Calculated properties

We ran r2SCAN+SOC on In2Al2N3P in P3m1 and found that its D(E) averaged from about 0.2 eV below to about 0.2 eV above E$_{F}$ is 0.133 states/eV per atom. When Hf3TiCN3 in Pm-3m (on the lattice of Hf3ZrCN3) is calculated with r2SCAN+SOC, the D(E) averaged from about 0.2 eV below to about 0.2 eV above E$_{F}$ is 0.378 states/eV per atom. We ran optB88-vdW on BaAg$_{2}$P$_{2}$ in I4/mmm and found that its D(E) averaged from about 0.2 eV below to about 0.2 eV above E$_{F}$ is 0.348 states/eV per atom. When Cu$_{2}$Zn$_{3}$ in R$\bar{3}$m is calculated with r2SCAN+SOC, the D(E) averaged from about 0.2 eV below to about 0.2 eV above E$_{F}$ is 0.200 states/eV per atom. We ran DFT (PBEsol) on V3Nb in P4/mmm and found that its D(E) averaged from about 0.2 eV below to about 0.2 eV above E$_{F}$ is 1.749 states/eV per atom, its Fermi velocity averaged over the Fermi surface is 3.480 10⁵ m/s, its free-carrier plasma energy averaged over all directions is 7.551 eV, its in-plane Drude plasma frequency is 7.516 eV, its c-axis Drude plasma frequency is 7.622 eV and its product of resistivity and electron mean free path, averaged over directions is 3.860 10⁻¹⁶ Ω m². When Sn$_{3}$Si$_{6}$C in Imm2 is calculated with HSE12s, the D(E) averaged from about 0.2 eV below to about 0.2 eV above E$_{F}$ is 0.097 states/eV per atom. We ran optB88-vdW on BaZn$_{3}$Al in I4mm and found that its D(E) averaged from about 0.2 eV below to about 0.2 eV above E$_{F}$ is 0.627 states/eV per atom. We ran DFT-LDA on Ni$_{2}$AuIn$_{2}$ in P3m1 and found that its D(E) averaged from about 0.2 eV below to about 0.2 eV above E$_{F}$ is 0.521 states/eV per atom. We ran rMS-RPBEl on Co$_{2}$AlSi$_{2}$ in P$\bar{3}$m1 and found that its D(E) averaged from about 0.2 eV below to about 0.2 eV above E$_{F}$ is 0.297 states/eV per atom. When Sr2SnPbSi in Pm is calculated with LDA (VWN), the D(E) averaged from about 0.2 eV below to about 0.2 eV above E$_{F}$ is 0.420 states/eV per atom. When CaYIr$_{2}$Ga in Imm2 (strained +4.5% in shear between [001] and [100]) is calculated with optB88-vdW, the D(E) averaged from about 0.2 eV below to about 0.2 eV above E$_{F}$ is 0.546 states/eV per atom. We ran DFT (r2SCAN) on θ-Al2Cu in I4/mcm and found that its D(E) averaged from about 0.2 eV below to about 0.2 eV above E$_{F}$ is 0.317 states/eV per atom, its Voigt–Reuss–Hill shear modulus is 43.84 GPa, its Young's modulus (Voigt–Reuss–Hill average) is 116.6 GPa, its elastic constant C$_{11}$ is 189.1 GPa, its elastic constant C$_{12}$ is 85.73 GPa and its elastic constant C$_{13}$ is 68.71 GPa. Experiment gives Al2Cu (I4/mcm) a shear modulus of 41.4 GPa (4.2 K, ultrasonic pulse-echo) and a Young's modulus of 109.9 GPa (theta phase, 4.2 K, pulse-echo-overlap ultrasound). We ran WC on AuGa in I41/amd and found that its D(E) averaged from about 0.2 eV below to about 0.2 eV above E$_{F}$ is 0.423 states/eV per atom and its Fermi velocity averaged over the Fermi surface is 7.740 10⁵ m/s. When BaSrTa$_{2}$O$_{6}$ in P4/mmm (strained +2.4% in shear between [001] and [110]) is calculated with vdW-DF2, the D(E) averaged from about 0.2 eV below to about 0.2 eV above E$_{F}$ is 0.282 states/eV per atom, the E(ε) − E(0) is 1.548 meV atom⁻¹ and the shearing stress (τ) is 1.460 GPa. When TiAuIn$_{2}$ in P4/mmm (-3.6% strain along the [001] axis, no transverse cell relaxation) is calculated with mTASK, the D(E) averaged from about 0.2 eV below to about 0.2 eV above E$_{F}$ is 0.496 states/eV per atom and the Fermi velocity averaged over the Fermi surface is 4.814 10⁵ m/s. We ran HISS on Ba$_{2}$CaNbO$_{6}$ in C2/m (-3% [100] uniaxial strain) and found that its D(E) averaged from about 0.2 eV below to about 0.2 eV above E$_{F}$ is 0.539 states/eV per atom, its E(ε) − E(0) is 2.387 meV atom⁻¹ and its longitudinal stress in uniaxial tension (+) or compression (−) is -3.108 GPa. We ran DFT (r2SCAN) on MgZr$_{3}$C in Pm$\bar{3}$m and found that its D(E) averaged from about 0.2 eV below to about 0.2 eV above E$_{F}$ is 0.480 states/eV per atom. When Ti$_{2}$FeIr$_{2}$PdAl$_{2}$ in P$\bar{4}$m2 (-1% (001) biaxial strain) is calculated with AM05, the D(E) averaged from about 0.2 eV below to about 0.2 eV above E$_{F}$ is 0.493 states/eV per atom, the spin polarization ratio near the Fermi energy is 30.37 % and the largest on-site spin moment is 0.735 Bohr magnetons. When Pb$_{2}$TiNbO$_{6}$ in P4/mmm (+1% (001) biaxial strain) is calculated with DFT (PBEsol), the D(E) averaged from about 0.2 eV below to about 0.2 eV above E$_{F}$ is 0.250 states/eV per atom, the E(ε) − E(0) is 2.888 meV atom⁻¹ and the mean biaxial stress (tension positive) is 3.556 GPa. We ran GAM on Co$_{2}$MnAl in P4/mmm and found that its D(E) averaged from about 0.2 eV below to about 0.2 eV above E$_{F}$ is 1.125 states/eV per atom, its Fermi velocity averaged over the Fermi surface is 2.204 10⁵ m/s, its spin polarization ratio near the Fermi energy is -38.97 % and its largest on-site spin moment is 3.314 Bohr magnetons. We ran DFT (PBEsol) on CrB-type YGe and found that its D(E) averaged from about 0.2 eV below to about 0.2 eV above E$_{F}$ is 0.493 states/eV per atom and its Fermi velocity averaged over the Fermi surface is 4.625 10⁵ m/s. When Sc$_{2}$N in P$\bar{3}$m1 is calculated with rMS-RPBEl, the D(E) averaged from about 0.2 eV below to about 0.2 eV above E$_{F}$ is 0.896 states/eV per atom and the Fermi velocity averaged over the Fermi surface is 2.454 10⁵ m/s. When Si$_{5}$CGe$_{4}$ in I$\bar{4}$m2 (strained +3.6% in shear between [110] and [001]) is calculated with DFT (PBEsol), the D(E) averaged from about 0.2 eV below to about 0.2 eV above E$_{F}$ is 0.091 states/eV per atom, the E(ε) − E(0) is 5.562 meV atom⁻¹ and the shearing stress (τ) is 2.653 GPa. When ScZrRhCu in F-43m (+0.75% biaxial strain in the (001) plane) is calculated with HISS, the D(E) averaged from about 0.2 eV below to about 0.2 eV above E$_{F}$ is 0.529 states/eV per atom, the Fermi velocity averaged over the Fermi surface is 5.373 10⁵ m/s, the E(ε) − E(0) is 1.179 meV atom⁻¹ and the mean biaxial stress (tension positive) is 1.556 GPa.